Calculated properties

intermetallic PdAg3 in #139 (+3% strain applied along the [001] axis) was studied in GGA-PBE, where its cell volume per atom equals 17 Å3/atom.

As measured, BN (hexagonal, P63/mmc) has a formation enthalpy of -254.4 kJ/mol, or -1.318 eV/atom (298 K). Within SevenNet-l3i5 (machine-learned potential), boron nitride in #42 (remark: doubtful: it includes the strain energy of another functional's geometry) is found to have a heat of formation of -1.3 eV/atom.

the zirconium tin nitride Zr3Sn3N8 in #174 was studied in GGA-PBE, where its calculated direct gap E_g,dir equals 1.064 eV.

Within LDA, PtSSe in #156 is found to have a cell volume per atom of 19 Å3/atom.

W3TiS4Se4 in P-6m2 was studied in LDA, where its density of states within about 0.4 eV of the Fermi energy equals 0.218 states/eV per atom.

In the lab, GaAl3O6 (alloy, R-3c) shows a band gap of 7.88 eV (film, XPS energy-loss onset). Within HSE06@PBE, the gallium aluminum oxide GaAl3O6 in #6 ((001) in-plane biaxial strain of +0.8%) is found to have a calculated E_g of 5.0 eV.

the lanthanum bismuth sulfide LaBiS3 in #156 was studied in GGA-PBE, where its heat of formation equals -1.2 eV/atom.

the sodium lithium fluoride NaLi2F3 in #139 was studied in SevenNet-l3i5 (machine-learned potential), where its minimum optical phonon frequency ω_min at the Γ point (imaginary modes negative) equals 56.07 cm-1.

Within PET-OMat-S (machine-learned potential), intermetallic PtCu3Al in #160 is found to have a heat of formation of -0.1 eV/atom.

Within GGA-PBE, ScGaBi2O6 in R3 (-0.8% uniaxial strain along [11-20]) is found to have a lattice parameter c of 14.34 Å, a ρ_calc of 7.825 g/cm3, a mean distance to the closest neighbouring atom of 2.070 Å, a minimum first-shell coordination distance d_min of Sc of 2.050 Å, a longest Sc bond length in the first coordination shell of 2.233 Å and an average Poisson strain of 0.302 %.

As measured, Te (P3121) has a band gap of 0.33 eV (hexagonal). Within GGA-PBEsol, tellurium-I (remark: doubtful: the gap is so narrow that the bands may be crossed or inverted) is found to have a calculated direct gap E_g,dir of 0.141 eV.

Within GGA-PBEsol, LiAg2Bi in Fm-3m (on the lattice of LiAg2Sb) is found to have a mean distance to the closest neighbouring atom of 2.874 Å and an average Bi-site bond length (8 nearest neighbors) of 2.874 Å.